Simulation summary

r²SCAN gives orthorhombic Nb-Ir-Co compound NbIrCo2 in Amm2, orthorhombic a volume of 13.0 Å³/atom.
Measurements on IrGe (orthorhombic MnP-type, Pnma) find a Debye temperature of 158 K (ceramic, calorimetric, low-temperature specific heat fit below 6 K). r²SCAN gives monoclinic iridium germanide (IrGe) in C2/m, monoclinic an elastic Debye temperature of 343.1 K.
SevenNet-0 (machine-learned potential) predicts that LaPd4Zn in Cmmm has a bulk modulus of 116 GPa.
AM05 predicts that tetragonal Hf-Au compound HfAu4 in I4/mmm, tetragonal has a volume of 17.5 Å³/atom.